{"compound": "ordered Ge1.5Si1.5C", "space_group": "R3m", "method": "r2SCAN+SOC", "E_form [eV per atom]": 0.44}
{"compound": "BiTeO", "space_group": "I4/mmm", "method": "DFT (PBEsol)", "E_form [eV per atom]": -0.72}
{"compound": "ordered Hf0.5Ti0.5NiGe2", "space_group": "P4mm", "method": "r2SCAN meta-GGA", "E_form [eV per atom]": -0.47}
{"compound": "MgCaBa", "space_group": "Imma", "method": "AM05", "remark": "doubtful: it includes the strain energy of another functional's geometry", "E_form [eV per atom]": -0.01}
{"compound": "CaLa2Cu", "space_group": "P4/mmm", "method": "DFT (PBEsol)", "E_form [eV per atom]": 0.00}
{"compound": "Ta2LuYO8", "space_group": "C2", "method": "DFT-LDA", "remark": "doubtful: it includes the strain energy of another functional's geometry", "E_form [eV per atom]": -3.62}
{"compound": "Ga2Pd4YCa", "space_group": "P-6m2", "method": "MACE-MPA-0 (machine-learned potential)", "E_form [eV per atom]": -0.82}
{"compound": "PbB2Se4", "space_group": "I422", "method": "r2SCAN meta-GGA", "E_form [eV per atom]": -0.31}
{"compound": "Zn3Pt2Nb", "space_group": "P4/mmm", "method": "TM", "E_form [eV per atom]": -0.39}
{"compound": "ordered In0.5Al0.5P0.125As0.875", "space_group": "R3m", "method": "PBEsol+D3", "remark": "doubtful: it includes the strain energy of another functional's geometry", "E_form [eV per atom]": -0.31}
{"compound": "In4BAs4Sb", "space_group": "R3m", "method": "HSE06 hybrid DFT", "E_form [eV per atom]": -0.13}
{"compound": "ordered Cd0.5Hg0.5S0.25Se0.25Te0.5", "space_group": "Cmm2", "method": "PBEsol+D3(BJ)", "remark": "doubtful: it includes the strain energy of another functional's geometry", "E_form [eV per atom]": -0.24}
{"compound": "Ti2WMoC4", "space_group": "P2/m", "method": "DFT (PBEsol)", "E_form [eV per atom]": -0.53}
{"compound": "RbTaAs2", "space_group": "I-42d", "method": "DFT (PBEsol)", "E_form [eV per atom]": -0.11}
{"compound": "Ta4Nb3HfGe4", "space_group": "Amm2", "method": "HSE06 hybrid DFT", "E_form [eV per atom]": -0.50}
{"compound": "ZnGaHf", "space_group": "Imma", "method": "optB86b-vdW", "E_form [eV per atom]": -0.36}
{"compound": "Ti2LaNaO6", "space_group": "R3", "method": "DFT (PBEsol)", "E_form [eV per atom]": -3.11}
{"compound": "half-Heusler PdYSb", "method": "TPSS", "E_form [eV per atom]": -1.10}
{"compound": "AlNi4Lu", "space_group": "F-43m", "method": "r2SCAN meta-GGA", "E_form [eV per atom]": -0.45}
{"compound": "VPdGeSi", "space_group": "Pmn21", "method": "PET-OMat-S (machine-learned potential)", "E_form [eV per atom]": -0.27}
{"compound": "KLi2Sb", "space_group": "R3m", "method": "DFT-LDA", "E_form [eV per atom]": -0.59}
{"compound": "ordered Sn0.125Ge0.25Si0.625", "space_group": "R3m", "method": "HSE06 hybrid DFT", "remark": "doubtful: it includes the strain energy of another functional's geometry", "E_form [eV per atom]": 0.08}
{"compound": "CdCu2GeSe2Te2", "space_group": "Fmm2", "method": "PET-MAD-S 1.6 (machine-learned potential)", "E_form [eV per atom]": -0.31}
{"compound": "HgBeS2", "space_group": "Cm", "method": "N12", "E_form [eV per atom]": -0.45}
{"compound": "LiAsF6", "space_group": "Fm-3m", "method": "r2SCAN+SOC", "E_form [eV per atom]": -2.57}
{"compound": "B33 PtHf", "space_group": "Cmcm", "observed": "formation enthalpy = -226 kJ/mol (experimental value quoted from Gachon et al.)", "method": "DFT (PBEsol)", "E_form [eV per atom]": -1.11}
{"compound": "ordered Ga0.75Al0.25P0.75As0.25", "space_group": "Cm", "method": "MS2", "remark": "doubtful: it includes the strain energy of another functional's geometry", "E_form [eV per atom]": -0.48}
{"compound": "Sc3MgO", "space_group": "Pm-3m", "method": "SevenNet-l3i5 (machine-learned potential)", "E_form [eV per atom]": -1.35}
{"compound": "PoGa2Te4", "space_group": "I4/m", "method": "DFT-LDA", "E_form [eV per atom]": -0.24}
{"compound": "AgBSe2", "space_group": "C2/m", "method": "r2SCAN meta-GGA", "E_form [eV per atom]": -0.12}
{"compound": "V3WC4", "space_group": "P-6m2", "method": "r2SCAN meta-GGA", "E_form [eV per atom]": -0.18}
{"compound": "NbVAl6", "space_group": "P4/mmm", "method": "HSE06 hybrid DFT", "E_form [eV per atom]": -0.44}